Computed values

When Mo₃NbS₈ (P-6m2) is calculated with PBE+D3(BJ), the ΔHf is -1.05 eV per atom.
When CoNi₆Pt (P4/mmm) is calculated with PET-OMat-S (machine-learned potential), the ΔHf is -0.03 eV per atom.
When ordered Ta₀.₅Nb₀.₅N (P-6m2) is calculated with PET-MAD-S 1.6 (machine-learned potential), the ΔHf is -1.31 eV per atom.
When Cr₂IP (Pmn2₁) is calculated with WC (remark: doubtful: it includes the strain energy of another functional's geometry), the ΔHf is 0.00 eV per atom.
We ran optB88-vdW on ordered Hf₀.₃₇₅Ti₀.₆₂₅Si (Pmm2) (remark: doubtful: it includes the strain energy of another functional's geometry) and found that its ΔHf is -0.43 eV per atom.
We ran PBEsol on Co₃Fe₂Ni₃ (P4mm) and found that its ΔHf is -0.04 eV per atom.
We ran LDA on Li2H2OSe (Pm) and found that its ΔHf is -1.21 eV per atom.
When β-Sn-type indium antimonide is calculated with SCAN (remark: doubtful: it includes the strain energy of another functional's geometry), the ΔHf is -0.04 eV per atom. When InSb (zincblende, F-43m) is measured, the formation enthalpy is -30.5 kJ/mol, or -0.158 eV/atom (300 K).
We ran PBEsol on LiMoTa₂ (Fm-3m) and found that its ΔHf is 0.24 eV per atom.
We ran PBEsol on CdPbSSe (Pmm2) and found that its ΔHf is -0.45 eV per atom.
When Hf₃O₈W (Cmmm) is calculated with PBEsol (remark: doubtful: it includes the strain energy of another functional's geometry), the ΔHf is -3.08 eV per atom.
When ordered GeS₀.₂₅Se₀.₇₅ (Pm) is calculated with rSCAN (remark: doubtful: it includes the strain energy of another functional's geometry), the ΔHf is -0.20 eV per atom.
When CoNiRu₂Si₈ (R3m) is calculated with PET-OMat-S (machine-learned potential), the ΔHf is -0.35 eV per atom.
When Heusler Co₂SiV is calculated with r²SCAN (remark: doubtful: it includes the strain energy of another functional's geometry), the ΔHf is -0.48 eV per atom.
We ran PBEsol on ordered PtCoGe₀.₅Si₁.₅ (Pm) and found that its ΔHf is -0.64 eV per atom.
When GdNaNi₆O₈ (R3) is calculated with PBE+U, the ΔHf is -1.39 eV per atom.
We ran PET-OMat-S (machine-learned potential) on MoS₄Ta (P-6m2) (remark: doubtful: it includes the strain energy of another functional's geometry) and found that its ΔHf is -0.94 eV per atom.
We ran PBE+D3(BJ) on ordered SnS₁.₅Te₀.₅ (P3m1) and found that its ΔHf is -0.20 eV per atom.
When As₃Ca₂In₃ (P4mm) is calculated with SevenNet-0 (machine-learned potential), the ΔHf is -0.41 eV per atom.
When copper aluminum oxide (P4/mmm) is calculated with r2SCAN+D3(BJ) (remark: doubtful: it includes the strain energy of another functional's geometry), the ΔHf is -1.45 eV per atom.
We ran LDA on CdPbSe₂ (P-6m2) and found that its ΔHf is -0.22 eV per atom.
When B2 RuTi (Pm-3m) is calculated with PET-OMat-S (machine-learned potential), the ΔHf is -0.75 eV per atom. In the lab, RuTi (Pm-3m) shows a formation enthalpy of -154 kJ/mol (calorimetry).
We ran PET-OMAD-S (machine-learned potential) on C₅Mo₃Ti₃ (Cm) and found that its ΔHf is -0.61 eV per atom.
We ran SevenNet-l3i5 (machine-learned potential) on aluminum phosphate (I-4) and found that its ΔHf is -2.67 eV per atom. Experimentally, AlPO4 (hexagonal, P3121) has a formation enthalpy of -1734 kJ/mol, or -2.995 eV/atom (298.15 K).
We ran LDA on ordered In₀.₂₅Ga₀.₂₅Al₀.₅Sb (Pm) (remark: doubtful: it includes the strain energy of another functional's geometry) and found that its ΔHf is -0.11 eV per atom.
When Si₄TaTi (F222) is calculated with optB86b-vdW, the ΔHf is -0.51 eV per atom.
When TiSiO4 (P2) is calculated with SCAN (remark: doubtful: it includes the strain energy of another functional's geometry), the ΔHf is -3.17 eV per atom.
We ran PBE+U on F₇FeLi₂V (Imm2) and found that its ΔHf is -2.99 eV per atom.
We ran SevenNet-l3i5 (machine-learned potential) on SnSiO4 (C2/m) and found that its ΔHf is -1.99 eV per atom.
We ran r2SCAN+D3(BJ) on AuBr₆Cu₅ (P3m1) (remark: doubtful: it includes the strain energy of another functional's geometry) and found that its ΔHf is -0.34 eV per atom.
We ran r2SCAN+rVV10 on MgP2H8 (P-3m1) (remark: doubtful: it includes the strain energy of another functional's geometry) and found that its ΔHf is 0.44 eV per atom.
When ordered Ga₀.₈Al₀.₂As (I-4) is calculated with PBEsol (remark: doubtful: it includes the strain energy of another functional's geometry), the ΔHf is -0.33 eV per atom.